First-principles data

According to PBEsol, a freestanding sheet of IrAsI (in-plane strain: -3%, biaxial) has a density of states within about 0.2 eV of the Fermi level of 0.853 states/eV per atom.

According to WC, TaSiC2 (P3m1) (+2.25% biaxial strain in the (0001) plane) has a density of states within about 0.2 eV of the Fermi level of 0.192 states/eV per atom.

At the PBEsol level, Cd₅SSe₄ (No. 71) shows a density of states within about 0.2 eV of the Fermi level of 0.295 states/eV per atom.

According to LDA, TiMoN2 (Pmm2) (remark: doubtful) has a density of states within about 0.2 eV of the Fermi level of 0.084 states/eV per atom.

At the PBEsol level, NiIn₂SnO₆ (No. 187) (biaxially strained by +2.4% in the (0001) plane) shows a density of states within about 0.2 eV of the Fermi level of 0.148 states/eV per atom, an energy relative to the unstrained cell of 10.74 meV/atom and a mean in-plane stress, positive in tension of 5.770 GPa.

According to r2SCAN, AlVGe₂ (No. 160) has a density of states within about 0.2 eV of the Fermi level of 0.697 states/eV per atom and a mean Fermi velocity of 4.594 10⁵ m/s.

At the SCAN level, TiCu (No. 187) shows a density of states within about 0.2 eV of the Fermi level of 1.023 states/eV per atom and a mean Fermi velocity of 3.096 10⁵ m/s.

According to PBE, Ga₃Al₂N₂As₃ (No. 160) (uniaxial strain ε = -0.75% along [0001]) has a density of states within about 0.2 eV of the Fermi level of 0.085 states/eV per atom, an energy relative to the unstrained cell of 0.548 meV/atom and a uniaxial stress, positive in tension of -1.232 GPa.

At the rSCAN level, CoV2RuO6 (R3) (+2% biaxial strain in the (0001) plane, other dimensions held) (remark: doubtful) shows a density of states within about 0.2 eV of the Fermi level of 0.500 states/eV per atom, a spin polarisation near the Fermi level of 100 % and a largest spin moment on one atom of 2.560 μB.

According to PBEsol, CoAg (P-6m2) (-2.4% uniaxial strain along [1-100]) has a density of states within about 0.2 eV of the Fermi level of 1.172 states/eV per atom, a mean Fermi velocity of 2.965 10⁵ m/s, a spin polarisation near the Fermi level of -75.03 %, a largest spin moment on one atom of 1.788 μB, an energy relative to the unstrained cell of 4.382 meV/atom and a uniaxial stress, positive in tension of -3.787 GPa.

At the LDA level, B20 manganese monosilicide shows a density of states within about 0.2 eV of the Fermi level of 0.898 states/eV per atom, a spin polarisation near the Fermi level of -13.49 % and a largest spin moment on one atom of 0.679 μB. When it is measured, the ordered moment is 0.4 μB (B20, for Mn, approximate, low-temperature helical phase).

According to LDA, AgAu₂Sn (No. 25) (uniaxial ε_[010] = +3.6%, ε⊥ = 0) has a density of states within about 0.2 eV of the Fermi level of 0.310 states/eV per atom.

According to r2SCAN+D3(BJ), HfSnTe₃S (No. 6) (remark: doubtful) has a density of states within about 0.2 eV of the Fermi level of 0.191 states/eV per atom.

At the LDA level, 1T-titanium diselenide (at p = 1.5 GPa) shows a density of states within about 0.2 eV of the Fermi level of 0.343 states/eV per atom and a mean Fermi velocity of 3.891 10⁵ m/s.

At the PBEsol level, InCuH₂O₂ (No. 5) (at p = 4 GPa) shows a density of states within about 0.2 eV of the Fermi level of 0.057 states/eV per atom.

At the PBEsol level, ZnTaSb₂ (No. 160) shows a density of states within about 0.2 eV of the Fermi level of 0.795 states/eV per atom and a mean Fermi velocity of 2.146 10⁵ m/s.

At the LDA level, Ni₄Al₂BiSb (No. 6) (uniaxial ε_[001] = +1%, ε⊥ = 0) shows a density of states within about 0.2 eV of the Fermi level of 0.412 states/eV per atom, an energy relative to the unstrained cell of 0.788 meV/atom and a uniaxial stress, positive in tension of 1.788 GPa.

At the PBE level, Mo₂RuN₃ (No. 187) shows a density of states within about 0.2 eV of the Fermi level of 0.535 states/eV per atom.

According to PBEsol, shandite-type Rh₃Pb₂Se₂ (at p = 2 GPa) has a density of states within about 0.2 eV of the Fermi level of 0.464 states/eV per atom and a melting point of 1131 K. Experiment gives Rh3Pb2Se2 (R-3m) at ambient pressure a melting point of 1121 K (powder, DTA peak in sealed silica ampoule).

According to r2SCAN+rVV10, Sn₂Ge₃ (No. 8) has a density of states within about 0.2 eV of the Fermi level of 0.023 states/eV per atom.

According to WC, MoTiTe₄ (No. 123) (biaxially strained by +1.5% in the (001) plane) has a density of states within about 0.2 eV of the Fermi level of 1.067 states/eV per atom, a spin polarisation near the Fermi level of 9.99 % and a largest spin moment on one atom of 1.333 μB.

At the MS2 level, TaReS₂Te₂ (No. 187) shows a density of states within about 0.2 eV of the Fermi level of 0.569 states/eV per atom.

At the PBE level, gamma-CuTi-type TiAg (+1.5% (001) biaxial strain, out-of-plane dimension fixed) shows a density of states within about 0.2 eV of the Fermi level of 0.473 states/eV per atom, an energy relative to the unstrained cell of 4.769 meV/atom and a mean in-plane stress, positive in tension of 3.216 GPa.

At the PBE level, LaAu₂Si₂ (No. 139) (with the lattice vectors of LaCu₂Si₂) shows a density of states within about 0.2 eV of the Fermi level of 0.252 states/eV per atom.